| Crystal | Space group | System | experiment | Theory | Remark | Atomic volume [A^3/atom] |
|---|---|---|---|---|---|---|
| NiSn | No. 194 | - | volume 18.18 Å³/atom (diffraction) | HISS | - | 16.6 |
| Cu$_2$Te (dicopper telluride) | No. 96 | - | - | r2SCAN meta-GGA | - | 19.3 |
| beta-oxalic acid (C$_2$H$_2$O$_4$) | - | at 1 gigapascals | C2H2O4 (P21/c) at ambient pressure: volume 9.77 Å³/atom (264 K, diffraction) | rVV10 | - | 8.9 |
| AsP5 | Cm | - | - | PET-MAD-S 1.6+D3(BJ) (machine-learned potential) | - | 20.3 |
| wurtzite-kesterite Ag$_2$ZnSiS$_4$ | - | under biaxial strain of -1.5% in the (010) plane | - | MACE-MPA-0 (machine-learned potential) | - | 21.2 |
| InGa2BP4 | R3m | - | - | PET-OMat-S (machine-learned potential) | - | 19.8 |
| Li$_2$ClI | No. 122 | - | - | PET-OMat-S+D3(BJ) (machine-learned potential) | - | 24.7 |
| RbLiCl$_2$ | No. 129 | +2.4% strain applied along the [001] axis | - | r2SCAN+D3(BJ) | - | 25.8 |
| Zn$_3$Ga | No. 139 | - | - | TM | - | 14.6 |
| Y2Pt2Cu | Immm | - | - | PET-OMat-S (machine-learned potential) | - | 20.4 |
| In5P2As2Sb | Cm | +1.6% uniaxial strain along [100] | - | PET-OMAD-S (machine-learned potential) | - | 28.4 |
| Al2GaInO6 | R-3 | +1% uniaxial strain along [0001] | - | PET-OMAD-S (machine-learned potential) | - | 10.7 |
| SrCO$_3$ (strontium carbonate) | No. 12 | - | SrCO3 (Pnma): volume 12.84 Å³/atom (diffraction) | MS-PBEl | - | 14.2 |
| SnSi$_5$N$_8$ | No. 6 | - | - | DFT-LDA | - | 11.1 |
| cristobalite-type aluminium orthophosphate | No. 82 | under biaxial strain of -3% in the (001) plane | unstrained AlPO4 (P3121): volume 12.86 Å³/atom (diffraction) | MS-PBEl | - | 15.5 |
| Cd4SbAs3Br4 | Cm | - | - | r2SCAN+D3(BJ) | doubtful: it relaxed to a cell whose proportions differ from the given one's by over 8% | 30.3 |
| GeSi$_4$ | No. 12 | - | - | N12 | - | 19.8 |
| SrCa$_3$S$_4$ | No. 123 | - | - | r2SCAN meta-GGA | - | 24.4 |
| Mo2WSe6 | Cm | at 0.5 GPa | - | PET-OMat-S+D3(BJ) (machine-learned potential) | - | 19.6 |
| MnCo | No. 51 | under biaxial strain of +1% in the (001) plane | - | MEAM (force field) | - | 11.5 |
| CsAuS3 | C2/c | - | - | r2SCAN meta-GGA | - | 30.1 |
| RbNaMg$_2$As$_2$ | No. 99 | - | - | r2SCAN+D4 | - | 26.7 |
| bcc elemental lithium | - | - | volume 21.05 Å³/atom (20 K, diffraction) | MEAM (force field) | - | 22.0 |
| InGa$_2$AsSb$_2$ | No. 156 | under biaxial strain of -3% in the (10$\bar{1}$0) plane | - | HISS | - | 27.2 |
| Y$_3$Fe$_2$Mg | No. 123 | - | - | HSE06 hybrid DFT | doubtful: it relaxed to a cell whose proportions differ from the given one's by over 8% | 24.6 |
| Ga2SiSe | I-42d | +0.5% biaxial strain in the (100) plane | - | PBEsol+D3 | - | 23.1 |
| RhPt$_2$Ga$_2$ | No. 164 | - | - | HSE06 hybrid DFT | - | 15.4 |
| SrO2 | Immm | +1% uniaxial strain along [100] | unstrained SrO2 (I4/mmm): volume 13.76 Å³/atom (diffraction) | DFT-LDA | - | 14.4 |
| SnAgGe | F-43m | - | - | PET-OMAD-S (machine-learned potential) | - | 22.2 |
| Cu$_2$HgBrCl$_2$I | No. 1 | - | - | DFT (PBEsol) | - | 26.5 |
| PbSi$_6$C | No. 156 | - | - | r2SCAN+SOC | - | 19.3 |
| Hf$_2$Sn | No. 194 | - | - | optB88-vdW | - | 21.4 |